Simulation summary

When Cs2LiInF6 (P63mc) is calculated with r2SCAN, the volume per atom is 17.0 Å^3/atom.
When rock salt MnO (No. 225) is calculated with HSE06, the volume per atom is 10.8 Å^3/atom. As measured, MnO (Fm-3m) has a volume of 10.96 Å³/atom (diffraction).
We ran r²SCAN+U on Ra<sub>4</sub>FeO<sub>5</sub> (radium iron oxide) (No. 63) and found that its volume per atom is 21.5 Å^3/atom.
When NbSiSe (No. 129) is calculated with r2SCAN, the ΔE<sub>f</sub> is -0.75 eV per atom.
When Li3CoAl (P4mm) is calculated with PBE, the volume per atom is 15.9 Å^3/atom.
We ran HSE06 on FeCrF<sub>6</sub> (iron chromium fluoride) (No. 14) and found that its calculated bandgap energy is 4.14 eV.
We ran r²SCAN+rVV10 on BaMnGe<sub>3</sub>O<sub>9</sub> (No. 188) and found that its ΔE<sub>f</sub> is -2.15 eV per atom.
We ran PBE on zircon-type TiSiO<sub>4</sub> (NM calculation) and found that its volume per atom is 9.9 Å^3/atom.
When AlH3AsO3(OH)3 (R3) is calculated with r²SCAN+rVV10, the net magnetization is 0.00 μB/atom.
We ran r²SCAN with spin-orbit coupling on In<sub>2</sub>HfCl<sub>6</sub> (indium hafnium chloride) (No. 225) and found that its spin splitting at the top of the valence band with the r2SCAN meta-GGA is 0.000 meV, its Rashba spin-orbit coupling strength at the top of the valence band in r2SCAN is 0.00 eV Å, its conduction-band split-off energy (r2SCAN) is 0.250 eV, its conduction-band-edge spin splitting calculated with r²SCAN is 0.000 meV and its r2SCAN Rashba coefficient α<sub>R</sub> at the CBM is 0.00 eV Å.
We ran HSE06 on LiAg<sub>2</sub>VO<sub>4</sub> (lithium silver vanadium oxide) (No. 7) and found that its calculated bandgap energy is 3.10 eV.
We ran r2SCAN on CrNi<sub>6</sub>Si (chromium nickel silicide) (No. 123) and found that its modulus of rigidity is 88 GPa and its Young's modulus E is 232 GPa.
We ran r²SCAN+rVV10 on Ba<sub>2</sub>TeCl<sub>3</sub> (No. 139) and found that its volume per atom is 34.4 Å^3/atom.
We ran r2SCAN on CeIrSi (cerium iridium silicide) (No. 62) and found that its largest atomic magnetic moment is 0.57 μ_B, its μ_0M_s is 0.16 T, its Fermi-level spin polarization magnitude is 41 % and its E(lowest non-FM order) − E(FM) is 7 meV per magnetic atom.
We ran r²SCAN+U on BaFeF<sub>6</sub> (barium iron fluoride) (No. 12) and found that its volume per atom is 14.0 Å^3/atom.
When LiLaS<sub>2</sub> (lithium lanthanum sulfide) (No. 156) is calculated with HSE06, the calculated lowest direct bandgap is 4.03 eV.